Computed values

K2Li4UO6 (P-3m1) by r²SCAN -> volume 14 Å³/atom; vs experiment: volume 13.64 Å³/atom (diffraction)
KRbSe5 (Cm, No. 8) by N12 -> E_f -0.5 eV per atom
B2Pt3Y (P6/mmm, No. 191) by r2SCAN+SOC -> volume 14 Å³/atom
Al4Co3Cu (P4/mmm, No. 123) by r²SCAN -> volume 12 Å³/atom
W3Mo5 (Imm2) by PBEsol -> electronic density of states near the Fermi level (within about 0.2 eV) 0.547 states/eV per atom, G_VRH 138.5 GPa, Hill-averaged Young's modulus 359.5 GPa, ν_VRH 0.298, vL (polycrystal) 5.896 km s⁻¹, vt (polycrystal) 3.163 km s⁻¹
C10H22MgN4O16P4 (P-1, No. 2) by r2SCANh -> calculated lowest direct bandgap 5.506 eV
Ge2HfO8Si (Pmmm, No. 47), on the lattice of Ge2TiSiO8 by PBEsol -> Debye temperature derived from elastic moduli 564.4 K
L12 NbRu3, +1.2% uniaxial strain along [110] by PBEsol (remark: doubtful) -> E(ε) − E(0) 1.832 meV per atom
Pt2Ni3Al5 (P2/m), -2.4% uniaxial strain along [001] by PET-OMat-S (machine-learned potential) -> E(ε) − E(0) 2.026 meV per atom, uniaxial stress (tension positive) -2.070 GPa
I4Li2Sn (P1, No. 1), P1 order with 38% unlike pairs by r²SCAN (remark: doubtful: it includes the strain energy of another functional's geometry) -> E_f -1.1 eV per atom
HfSe2 (P42/nmc, No. 137) by r2SCAN+rVV10 -> volume 23 Å³/atom
HgInPdPt (Pmmm, No. 47) by PBEsol -> electronic density of states near the Fermi level (within about 0.2 eV) 0.431 states/eV per atom, average Fermi velocity 6.825 10⁵ m/s
TaNi2Mo8 (C2/m) by EAM (force field) (remark: without LO-TO splitting) -> highest optical phonon frequency at Γ 258 cm^-1
MnNi2RhSe8 (C2/m, No. 12), at 4 GPa by LDA (remark: not the ground state) -> electronic density of states near the Fermi level (within about 0.4 eV) 0.484 states/eV per atom, spin polarization ratio near the Fermi energy -15.06 %, maximum spin magnetic moment on a single atom 2.552 μ_B
Hf4MnRh3 (P4/mmm, No. 123) by HSE06 -> calculated energy gap 0.0 eV
N4Ta2TiV (P3m1, No. 156) by r²SCAN -> electronic density of states near the Fermi level (within about 0.2 eV) 0.397 states/eV per atom
SO2Cl2 (Fdd2), at 4 GPa by r2SCAN+rVV10 -> me* 1.49 m_0
Ni6Pd3Pt (Pm, No. 6), Pm order with 18% unlike pairs by PBEsol+DMFT (remark: doubtful: differences from other cells or methods may come from unequal k-meshes, smearings or other settings) -> maximum PM-phase persistent d-shell moment 0.605 μ_B, effective mass enhancement 2.497
ordered ZrRu2Sn0.25Ge0.75 (Pm-3m, No. 221) by PBEsol -> E_f -0.6 eV per atom
Hf2Zr2TiO10 (R3m) by PBEsol -> me* 3.03 m_0
ZrAg5 (P4/mmm) by TM -> calculated energy gap 0.0 eV
D022 NbPd3 (I4/mmm, No. 139), +2.4% biaxial strain in the (001) plane by TM -> R at 589 nm 56.35 %, n at 589 nm 5.311, imaginary refractive index (589 nm) 2.974, n at 193 nm 0.807, imaginary refractive index (193 nm) 2.251
GeO4Zr (I41/a, No. 88), -1.5% biaxial strain in the (001) plane by LDA (remark: doubtful) -> harmonic mean of the directional hole effective masses 1.465 m_0
Cu2GeMgS2Se2 (C2, No. 5) by TASK -> calculated lowest direct bandgap 1.358 eV